Simulation summary

Ni<sub>4</sub>Fe<sub>5</sub> (I4/mmm) by r2SCAN -> J<sub>s</sub> 1.95 T, spin polarization ratio at the Fermi level -32 %
CaFrPS<sub>4</sub> (P2<sub>1</sub>/m) by r2SCAN+rVV10 -> E<sub>hull</sub> 0.0 meV/atom, crystal density 3.67 g/cm^3, ΔH<sub>f</sub> (incl. SOC) -1.350 eV per atom
In<sub>2</sub>Sr<sub>3</sub>F<sub>12</sub> (P4/mbm) by r2SCAN -> mean Sr Bader volume 16.2 Å3, mean In Bader volume 10.3 Å3, mean F Bader volume 13.1 Å3
Ca<sub>3</sub>Si<sub>2</sub>N<sub>2</sub> (P2<sub>1</sub>/m) by r2SCAN -> Ca 3d PDOS at E<sub>F</sub> (states/eV/Ca atom) 0.11, Si 3p PDOS at E<sub>F</sub> (states/eV/Si atom) 0.21, N 2p PDOS at E<sub>F</sub> (states/eV/N atom) 0.068
Pu4PS3 (I4/mmm) by r2SCAN -> DOS at the Fermi level (SOC included) 1.01 per eV per atom
Pa2H2Te3 (Immm) by r2SCAN -> ΔE<sub>f</sub> -0.85 eV per atom
trititanium pentaoxide (Cmc2<sub>1</sub>) by r2SCAN+U -> max. atomic-sphere spin moment m<sub>s</sub> 0.66 μ_B, energy difference E<sub>non</sub>-AM − E<sub>AM</sub> between the most stable non-altermagnetic and altermagnetic orders -7.8 meV per magnetic atom
Ti4Mo5 (C2/m) by r2SCAN -> ε<sub>2</sub>^inter(3 eV) 22, ε<sub>2</sub>^inter(5 eV) 13
GaPt<sub>2</sub>ScSr (I-4m2) by r2SCAN -> reflectivity (450 nm) 35 %, reflectivity (550 nm) 46 %, reflectivity (633 nm) 42 %, reflectivity (650 nm) 43 %
Sn<sub>2</sub>InCuBa (Imm2), tin-119 Mössbauer spectra by r2SCAN -> ⟨δ⟩ relative to CaSnO<sub>3</sub> or SnO<sub>2</sub> 2.19 mm/s
CuCs<sub>2</sub>Sb (Cmcm) by r2SCAN+rVV10 -> V<sub>zz</sub> at the Cs nucleus -3.92 ×10²¹ V/m², (V<sub>xx</sub> − V<sub>yy</sub>)/V<sub>zz</sub> at the Cs site 0.07, size of the Cs NMR quadrupolar coupling C<sub>Q</sub> 0.325 MHz, highest-frequency Cs NQR line 0.070 MHz, V<sub>zz</sub> at the Cu nucleus -8.99 ×10²¹ V/m², (V<sub>xx</sub> − V<sub>yy</sub>)/V<sub>zz</sub> at the Cu site 0.22
CaSc2Ni2 (P4/mbm) by r2SCAN -> average Bader charge of Ca 1.11 e, average Bader charge of Sc 1.35 e, average Bader charge of Ni -1.91 e
TcCoLaO<sub>6</sub> (P312) by r2SCAN+U -> ΔE<sub>f</sub> -2.13 eV per atom
Ir<sub>4</sub>Rh<sub>5</sub>W (P1) by r2SCAN -> average Bader charge of W 1.22 e, average Bader charge of Rh -0.06 e, average Bader charge of Ir -0.23 e
K3NaTh2O6 (C2/c) by r2SCAN -> volume per atom 17.8 Å³ per atom [lab value: volume = 17.76 Å³/atom (diffraction)]
Rh<sub>5</sub>MgSc<sub>6</sub> (Immm) by r2SCAN -> K<sub>0</sub> 126 GPa
NbPdPt6 (Fmmm) by r2SCAN -> volume per atom 15.4 Å³ per atom
UK<sub>3</sub>Br<sub>6</sub> (P2<sub>1</sub>/c) by r2SCAN+U -> E<sub>hull</sub> 21 meV/atom, crystal density 3.69 g/cm^3
ZnHf (Cmcm) by r2SCAN -> reflectivity (450 nm) 39 %, reflectivity (550 nm) 42 %, reflectivity (633 nm) 48 %, reflectivity (650 nm) 50 %
Mn<sub>3</sub>Sr<sub>4</sub>O<sub>10</sub> (I4/mmm) by HSE06 -> calculated band gap E<sub>g</sub> 1.94 eV
DyK<sub>2</sub>SbTe<sub>4</sub> (P2/m) by r2SCAN+rVV10 -> K 3p PDOS per atom integrated over occupied states 6.0, centre of gravity of the occupied K 3p states with respect to the top of the valence band -13.86 eV, Dy 5d PDOS per atom integrated over occupied states 1.8, Sb 5s PDOS per atom integrated over occupied states 2.0, centre of gravity of the occupied Sb 5s states with respect to the top of the valence band -8.25 eV, Sb 5p PDOS per atom integrated over occupied states 2.6
AuNb2S6 (C2/m) by r2SCAN+rVV10 -> ρ × λ (worst axis) 505 ×10⁻¹⁶ Ω m²
AuNiTa (C2/m) by r2SCAN -> V<sub>zz</sub> at the Ta nucleus -8.02 ×10²¹ V/m², (V<sub>xx</sub> − V<sub>yy</sub>)/V<sub>zz</sub> at the Ta site 0.67, size of the Ta NMR quadrupolar coupling C<sub>Q</sub> 615 MHz, highest-frequency Ta NQR line 126 MHz, V<sub>zz</sub> at the Ni nucleus 2.39 ×10²¹ V/m², (V<sub>xx</sub> − V<sub>yy</sub>)/V<sub>zz</sub> at the Ni site 0.15
RuCrSr<sub>4</sub>O<sub>8</sub> (Cmmm) by r2SCAN+U -> volume per atom 13.4 Å³ per atom